| crystal | space group | system | functional | remark | result | experiment |
|---|---|---|---|---|---|---|
| Zr2HfBa3O9 | Cmmm | - | MACE-MPA-0 (machine-learned potential) | without LO-TO splitting | top optical phonon 739 cm-1 | - |
| ordered Ge0.25Si0.75 | P3m1 | - | DFT (PBEsol) | - | lowest optical phonon at the zone centre (negative if imaginary) 79.49 cm⁻¹ | - |
| ordered MgSe0.5Te0.5 | Pmn21 | - | r2SCAN meta-GGA | - | volume 30 Å³/atom | - |
| ZnN2 | I4/mmm | - | DFT (PBE) | - | volume 22 Å³/atom | - |
| Cd3S2Se | P3m1 | -3% biaxial strain in the (0001) plane | PBE0@PBE | - | computed band gap 2.1 eV | - |
| VTiHf2O8 | Cm | -0.75% uniaxial strain along [001] | r2SCAN meta-GGA | - | lattice constant a 12.64 Å; lattice constant b 3.862 Å; lattice constant c 6.686 Å; density 6.190 g/cm³; mean distance to the nearest neighbour 1.889 Å; shortest distance from O to its first shell of neighbours 1.666 Å | - |
| Si2As3PO14 | P1 | - | RPBE | - | mean electron mass 0.50 m_e | - |
| Al2YInN4 | Cm | - | vdW-DF2 | - | volume 15 Å³/atom | - |
| zinc-blende InAs | F-43m | +1.5% uniaxial strain along [111] | DFT-LDA | - | energy relative to the unstrained cell 1.546 meV/atom; uniaxial stress, positive in tension 1.354 GPa | - |
| ordered W0.5Mo0.5SSe | P-6m2 | - | GW (G₀W₀@PBE) | doubtful | computed band gap 1.2 eV | W0.5Mo0.5SSe (alloy, P63/mmc): optical gap 1.74 eV (nanostructure, UV-Vis absorbance) |
| HfSnSi2O8 | Cmmm | - | DFT (PBE) | - | lowest optical phonon at the zone centre (negative if imaginary) 87.95 cm⁻¹ | - |
| cuprite (Cu2O) | - | - | vdW-DF-C09 | - | lowest optical phonon at the zone centre (negative if imaginary) 77.87 cm⁻¹ | - |
| GaAlO3 | R32 | - | HSE06@PBE | - | computed smallest direct gap 5.968 eV | GaAlO3 (alloy, R-3c): band gap 6.45 eV (film, XPS energy-loss onset) |
| BaReSbBi | I4/mmm | - | DFT (PBEsol) | - | computed band gap 0.0 eV | - |
| Zn2MgS2Se | P3m1 | +3% biaxial strain in the (0001) plane, other dimensions held | LAK | - | energy relative to the unstrained cell 18.91 meV/atom; mean in-plane stress, positive in tension 4.485 GPa | - |
| TaO2F | P4/mmm | -2.4% uniaxial strain along [001] | DFT (PBE) | - | lattice constant a 3.891 Å; lattice constant c 4.010 Å; density 6.344 g/cm³; mean distance to the nearest neighbour 1.960 Å; shortest distance from F to its first shell of neighbours 2.005 Å; longest distance from F to its first shell of neighbours 2.005 Å | - |
| cubic HfPbO3 | Pm-3m | at 5 GPa | HSEsol | - | computed smallest direct gap 3.451 eV | HfPbO3 (perovskite, Pbam) at ambient pressure: band gap 3.4 eV (optical measurement) |
| BiLaO3 | R3c | - | r2SCAN meta-GGA | - | computed smallest direct gap 3.688 eV | - |
| Ni | Im-3m | at 10 GPa | MEAM (force field) | - | volume 10 Å³/atom | Ni (Fm-3m) at ambient pressure: volume 10.94 Å³/atom (293 K, diffraction) |
| InGa3Sb4 | Pmm2 | +5.4% shear strain between [001] and [100] | DFT (PBE) | - | mean distance to the nearest neighbour 2.695 Å; shortest distance from Ga to its first shell of neighbours 2.675 Å; longest distance from Ga to its first shell of neighbours 2.745 Å | - |
| Ni3PtCo2Fe2 | Pmm2 | -0.8% uniaxial strain along [100] | DFT (PBE) | - | net moment 1.4 μB/atom | - |
| Mg2AsI | R3m | +1.5% biaxial strain in the (0001) plane | DFT-LDA | - | lowest optical phonon at the zone centre (negative if imaginary) 39.25 cm⁻¹ | - |
| NiB | Pm-3m | - | SevenNet-l3i5 (machine-learned potential) | - | bulk modulus 364 GPa | - |
| CuAu-ordered GaAs0.5P0.5 | - | -4.5% biaxial strain in the (001) plane | GW (G₀W₀@LDA) | - | computed smallest direct gap 1.830 eV | GaAs0.5P0.5 (alloy, F-43m): smallest direct gap 2.04 eV (polycrystal, 1e+17 carriers per cm³, 300 K, electroreflectance) |